Computed values

Calculations on the Sn_{V} defect in CsVCl₆ (F4̄3m) (1 out of 4) with DD-PBE0 yield a calculated widest band gap in the vicinity of the Fermi level of 1.808 eV and a maximum spin magnetic moment on a single atom of 0.114 μ_B. With AM05, we obtain for Pb₇SSe₄Te₂ (Fmm2) a calculated widest band gap in the vicinity of the Fermi level of 0.374 eV and a calculated energy separation between the highest filled and lowest empty states of 0.374 eV. With DFT (PBEsol), we obtain for the S_{O} defect (site 1 of 5) in BaV₂O₆ (C222) (1 out of 18) a calculated widest band gap in the vicinity of the Fermi level of 1.909 eV and a calculated energy separation between the highest filled and lowest empty states of 1.909 eV. With r2SCAN meta-GGA, we obtain for a neutral O vacancy (site 1 of 3) in K2S2O5 (P21/m) (36-atom cell) a calculated widest band gap in the vicinity of the Fermi level of 2.799 eV and a calculated energy separation between the highest filled and lowest empty states of 2.799 eV. Calculations on the Sr_{Na} defect in NaH₃PNO₃ (P6₃) (1 out of 6) with SG4 yield a calculated widest band gap in the vicinity of the Fermi level of 5.077 eV and a calculated energy separation between the highest filled and lowest empty states of 0.000 eV. With HSEsol, we obtain for In substituting for Y in Y3BiO6 (R-3) (1 in 12) a calculated widest band gap in the vicinity of the Fermi level of 3.587 eV and a calculated energy separation between the highest filled and lowest empty states of 3.587 eV. Calculations on chalcopyrite ZnSiAs₂ with HISS yield a calculated widest band gap in the vicinity of the Fermi level of 2.042 eV and a calculated energy separation between the highest filled and lowest empty states of 2.042 eV. When ZnSiAs2 (I-42d) is measured, the band gap is 1.7 eV (chalcopyrite, 298 K). Calculations on Cd7HgS4Se4 (P1) with GW (G0W0 from r²SCAN) yield a calculated widest band gap in the vicinity of the Fermi level of 1.276 eV and a calculated energy separation between the highest filled and lowest empty states of 1.276 eV. Calculations on the v_{Cs} (q = 0) defect in CsBe₂I₅ (C2) (simulation box of 32 atoms) with DD-r²SCANH (remark: doubtful: the k-mesh, or the interpolation on it, may be too coarse) yield a calculated widest band gap in the vicinity of the Fermi level of 5.106 eV. Calculations on the Sb_{Ge} defect (site 6 of 8) in ordered GeS₀.₃₇₅Se₀.₁₂₅Te₀.₅ (Cm) (4.17% Sb doping) with HSE06 hybrid DFT yield a calculated widest band gap in the vicinity of the Fermi level of 0.343 eV and a calculated energy separation between the highest filled and lowest empty states of 0.000 eV. With HSE06 hybrid DFT, we obtain for the Sn_{As} defect in Bi₃AsS₃ (P2₁/m) (1 out of 4) a calculated widest band gap in the vicinity of the Fermi level of 0.610 eV and a calculated energy separation between the highest filled and lowest empty states of 0.000 eV. With SCAN+rVV10, we obtain for the O_{C} defect (site 3 of 8) in 24R-SiC (12.5% O doping) a calculated widest band gap in the vicinity of the Fermi level of 0.584 eV and a calculated energy separation between the highest filled and lowest empty states of 0.584 eV. In the lab, undoped SiC (24-layer polytype, R3m) shows a band gap of 2.73 eV (optical). With r²SCANh, we obtain for Sn substituting for Ca in CaLa2RuO6 (P21/c) (1 in 4) a calculated widest band gap in the vicinity of the Fermi level of 1.159 eV, a calculated energy separation between the highest filled and lowest empty states of 1.159 eV, a net μ_spin per cell of 6 μ_B and a maximum spin magnetic moment on a single atom of 1.301 μ_B. Calculations on Se substituting for O in AsOF (P21) (12.5% Se) with rVV10 yield a calculated widest band gap in the vicinity of the Fermi level of 3.077 eV and a calculated energy separation between the highest filled and lowest empty states of 3.077 eV. With SCAN0, we obtain for the v_{Sb} (q = 0) defect in ScZn₂SbO₆ (R3) (simulation box of 40 atoms) a calculated widest band gap in the vicinity of the Fermi level of 1.662 eV, a calculated energy separation between the highest filled and lowest empty states of 1.579 eV, a net μ_spin per cell of 5 μ_B and a maximum spin magnetic moment on a single atom of 0.747 μ_B. Calculations on the Bi_{Mg} defect (site 1 of 2) in ordered Mg₀.₅Cd₀.₅Te (R3m) (1 out of 8) with HSE06 hybrid DFT yield a calculated widest band gap in the vicinity of the Fermi level of 0.904 eV, a calculated energy separation between the highest filled and lowest empty states of 0.904 eV, a net μ_spin per cell of 1 μ_B and a maximum spin magnetic moment on a single atom of 0.373 μ_B. Calculations on ordered Mg₀.₁₂₅Zn₀.₈₇₅O (C2) with DD-PBE0 yield a calculated widest band gap in the vicinity of the Fermi level of 3.262 eV and a calculated energy separation between the highest filled and lowest empty states of 3.262 eV. With DD-r²SCANH, we obtain for Na₅InS₄ (P2₁/m) a calculated widest band gap in the vicinity of the Fermi level of 4.237 eV and a calculated energy separation between the highest filled and lowest empty states of 4.237 eV. Calculations on the Zr_{In} defect in chalcopyrite AgInS₂ (I4̄2d) (1 out of 8) with DFT-LDA yield a calculated widest band gap in the vicinity of the Fermi level of 0.429 eV and a calculated energy separation between the highest filled and lowest empty states of 0.000 eV. In the lab, undoped AgInS2 (chalcopyrite, I-42d) shows a band gap of 1.9 eV (298 K, low-temperature form). With r2SCAN meta-GGA, we obtain for Ba substituting for Ti in ilmenite NiTiO3 (R-3) (1 in 8) (remark: not the ground state) a calculated widest band gap in the vicinity of the Fermi level of 0.867 eV and a calculated energy separation between the highest filled and lowest empty states of 0.238 eV. With r2SCAN meta-GGA, we obtain for the v_{Te} (q = 0) defect (site 2 of 7) in HgZn₆Te₇ (P1) (simulation box of 28 atoms) a calculated widest band gap in the vicinity of the Fermi level of 1.359 eV and a calculated energy separation between the highest filled and lowest empty states of 1.359 eV. With HSE06 hybrid DFT, we obtain for the Bi_{As} defect (next to 3 Ga and 1 In) in ordered In₀.₅Ga₀.₅As (Pmm2) (1 out of 12) a calculated widest band gap in the vicinity of the Fermi level of 0.411 eV and a calculated energy separation between the highest filled and lowest empty states of 0.411 eV. Experiment gives undoped In0.5Ga0.5As (alloy, F-43m) a band gap of 0.75 eV. Calculations on Al substituting for Sn in Mg3CdSn2O8 (C2/m) (1 in 4) with HSE06 hybrid DFT yield a calculated widest band gap in the vicinity of the Fermi level of 2.387 eV, a calculated energy separation between the highest filled and lowest empty states of 0.642 eV, a net μ_spin per cell of 1 μ_B and a maximum spin magnetic moment on a single atom of 0.252 μ_B. With r²SCAN+rVV10, we obtain for HfSnPt2S8 (P1) a calculated widest band gap in the vicinity of the Fermi level of 1.051 eV and a calculated energy separation between the highest filled and lowest empty states of 1.051 eV.